formula & space group & system & measured & method & remark & result \\
\hline
antiperovskite Mn₃AlC & - & fixed Mn₃GaC cell & unstrained Mn3AlC (perovskite type, Pm-3m): ordered moment = 1.25 μB (for Mn) & DFT-PBE & - & D(E) averaged from about 0.2 eV below to about 0.2 eV above E_F 0.778 states/eV per atom; near-E_F spin polarization -42.27 %; max. atomic spin moment m_s 1.365 μB; polarization-averaged intraband plasma energy 3.366 eV; product of resistivity and electron mean free path, averaged over directions 11.58 10⁻¹⁶ Ω m² \\
TiSi3O8 & P-4m2 & - & - & DFT-r2SCAN & - & calculated VBM–CBM gap 4.71 eV \\
hexagonal GaTe & P63/mmc & - & GaTe (C2/m): volume = 29.94 Å³/atom (diffraction) & r²SCAN+D4 & - & volume per atom 30.7 Å³ per atom \\
LaAlP₂ & P3m1 & - & - & PET-OMAD-S (machine-learned potential) & without LO-TO splitting & top zone-centre optical mode 402 1/cm \\
Fe₅B₂Si & I4/mcm & - & - & PET-OMat-S (machine-learned potential) & - & volume per atom 9.7 Å³ per atom \\
AuTeI & P21/c & +3% biaxial strain in the (010) plane & - & PBE+D3(BJ) & - & strain energy per atom 5.087 meV atom⁻¹; half-trace of the in-plane stress tensor (compression negative) 0.853 GPa \\
GeSi3O8 & C2 & - & - & HSE06@PBE & - & calculated lowest direct band-gap energy E_dir 6.932 eV \\
Pb₂AlBiO₆ & Fm3̄m & at a pressure of 4 GPa & - & HSE06@PBE & - & calculated VBM–CBM gap 1.90 eV \\
RbNaHI & P4mm & uniaxial strain ∥ [001]: +1% & - & PBE+D3 & - & calculated lowest direct band-gap energy E_dir 3.682 eV \\
SrSm₃Mn₄O₁₂ & Pm & - & - & PBE+U & - & unit-cell parameter a 5.451 angstrom; b lattice parameter 7.730 angstrom; lattice parameter c 5.667 angstrom; angle β between the conventional lattice vectors a and c 90.90 ° \\
SnVH₃ & Cmcm & - & - & DFT-PBE & - & D(E) averaged from about 0.2 eV below to about 0.2 eV above E_F 0.361 states/eV per atom; near-E_F spin polarization 40.02 %; max. atomic spin moment m_s 1.344 μB \\
Cs₂Rb₂Cl₃Br & P4mm & - & - & PET-MAD-S 1.6 (machine-learned potential) & - & volume per atom 34.2 Å³ per atom \\
MgZnSe2 & Cm & - & - & DFT-PBEsol & - & volume per atom 24.3 Å³ per atom \\
In₂AlAs₂P & P3m1 & at a pressure of 3 GPa & - & DFT-r2SCAN & - & unit-cell parameter a 4.111 angstrom; lattice parameter c 10.08 angstrom; density 4.925 g/cm^3; average distance from each atom to its closest neighbor 2.466 angstrom; average P-site bond length (4 nearest neighbors) 2.474 angstrom \\
GeSn₃O₄ & - & ultrathin sheet & - & DFT-PBEsol & doubtful & E_vac − E_CBM 2.91 eV \\
Sr₂HfMnO₆ & P4/mmm & under uniaxial strain of -3% in the [001] direction, other dimensions fixed & - & DFT-PBE & not the ground state & net spin moment 0.30 μ_B/atom \\
4H-SiC & - & ε_biax = +2.4% in the (0001) plane & unstrained SiC (R3m): volume = 10.33 Å³/atom (diffraction) & PET-OMAD-S (machine-learned potential) & - & volume per atom 10.8 Å³ per atom \\
Cs₃Ni₂O₄ & F222 & - & - & PBE+U & - & volume per atom 19.6 Å³ per atom \\
Al2AsSb & P3m1 & - & - & PBE+D2 & - & directionally averaged hole effective mass (harmonic mean) 0.225 m_e \\
Hf₂TiSiO₈ & I4̄m2 & +2.4% shear, axes [110] and [001] & - & DFT-PBEsol & - & average distance from each atom to its closest neighbor 1.778 angstrom; shortest Hf–neighbor distance in the first coordination shell 2.062 angstrom; d_max from Hf to its first coordination shell 2.344 angstrom \\
K3BiO3 & P213 & - & - & DFT-PBEsol & - & volume per atom 20.8 Å³ per atom \\
Zr₃Si₃N₈ & P6̄ & - & - & DFT-PBE & - & volume per atom 13.9 Å³ per atom \\
GeVCSn & P3m1 & - & - & PET-OMat-S (machine-learned potential) & not the ground state & formation energy 0.65 eV/atom \\
Li₂TaAsO₆ & R3 & - & - & MACE-MPA-0 (machine-learned potential) & - & Voigt–Reuss–Hill shear modulus 110.1 GPa; isotropic Young's modulus in the Voigt–Reuss–Hill (VRH) scheme 264.2 GPa; single-crystal elastic constant C11 275.1 GPa; single-crystal elastic constant C12 50.84 GPa; single-crystal elastic constant C13 96.29 GPa; single-crystal elastic constant C33 294.0 GPa \\